DFT results

HSEsol run on cassiterite (SnO2) finished: calculated band gap = 2.7 eV [experiment: band gap 3.6 eV (300 K, optical)]
MS2 run on zinc blende InSb in F-43m, No. 216, (1 1 0)-oriented surface, 4.6 Å thick layer finished: calculated band gap = 1.1 eV [experiment: bulk InSb (F-43m): band gap 0.17 eV (298 K, direct)]
RPBE run on Ag2CuSn in Pmmn, (100) surface, 4.7 Å film finished: calculated band gap = 0.0 eV
GGA-PBEsol run on GaInO3 in R3c, No. 161 finished: calculated band gap = 1.7 eV [experiment: GaInO3 (β-Ga2O3 type, C2/m): band gap 3.3 eV (approximate)]
revPBE run on CuSe, (110) film, about 8 Å thick finished: calculated band gap = 0.0 eV
GGA-PBE run on La2SnS5 in Pbam, No. 55, (1 0 0)-oriented surface, 4.0 Å thick layer finished: calculated band gap = 1.3 eV
LDA (VWN) run on TaNb2 in Fmmm, No. 69, (0 0 1)-oriented surface, 14.0 Å thick layer finished: calculated band gap = 0.0 eV
LDA run on ZnHgSTe in P3m1 finished: calculated band gap = 0.0 eV
GGA-PBE run on InGaAlAs3, (010)-oriented film, approximately 10 Å in thickness, {100}-oriented in the parent tetragonal frame, phosphorus in place of the outermost arsenic finished: calculated band gap = 0.8 eV
HSE06@PBE run on Ga2PAs in Pmn21, (100) surface, 7.9 Å film finished: calculated band gap = 1.7 eV [experiment: bulk Ga2PAs (alloy, F-43m): band gap 2.0 eV (300 K)]
GGA-PBEsol run on Ru2Si in Pnma, No. 62, (0 0 1)-oriented surface, 14.8 Å thick layer finished: calculated band gap = 0.0 eV
GGA-PBE run on TiSi in Cmmm, No. 65, (0 1 0)-oriented surface, 12.7 Å thick layer finished: calculated band gap = 0.0 eV [experiment: bulk TiSi (Pnma): band gap 0 eV (metallic, no gap)]
HSE06@PBE run on BaAg2SnSe4 in I222, (010) surface, 11.6 Å film finished: calculated band gap = 1.9 eV [experiment: bulk BaAg2SnSe4 (I222): band gap 1.42 eV (298 K, diffuse reflectance)]
HSE run on CuAlTe2 in I-42d, No. 122, (1 1 0)-oriented surface, 4.2 Å thick layer finished: calculated band gap = 2.5 eV [experiment: bulk CuAlTe2 (I-42d): band gap 2.06 eV (approximate)]
HSE06@PBE run on ordered K0.5Na0.5F in R-3m, No. 166, (11-20)-oriented surface, 7.0 Å thick layer finished: calculated band gap = 6.8 eV
GGA-PBEsol run on NbTiO4 in Cmmm, (100) surface, 6.7 Å film finished: calculated band gap = 0.0 eV
GGA-PBEsol run on ordered Na2S0.5Se0.5 in P4/mmm, No. 123, (1 0 1)-oriented surface, 15.3 Å thick layer finished: calculated band gap = 2.2 eV
GGA-PBEsol run on AlGaHfMoO8 in Cm, No. 8 finished: calculated band gap = 1.7 eV
RPBE+D3 run on Hg2ZnTe3, (010)-oriented film, film thickness ~13 Å, {110}-oriented with respect to the parent cubic axes, S in place of the outermost Te finished: calculated band gap = 0.4 eV
WC run on NiCu6 in C2/m, (100) surface, 8.4 Å film finished: calculated band gap = 0.0 eV
LDA run on hexagonal Ag2O, (11-20)-oriented surface, 7.7 Å thick layer finished: calculated band gap = 0.0 eV [experiment: bulk Ag2O (Pn-3m): band gap 1.4 eV (direct, approximate)]
GGA-PBE run on NaCdGa2 in Fm-3m finished: calculated band gap = 0.0 eV
PBEsol+D3(BJ) run on ordered Ga0.25Al0.75P0.25As0.75 in Cm, No. 8, (0 1 0)-oriented surface, 10.0 Å thick layer finished: calculated band gap = 0.8 eV
r2SCAN+SOC run on PaC2 in I4/mmm, No. 139, (0 0 1)-oriented surface, 6.1 Å thick layer finished: calculated band gap = 0.0 eV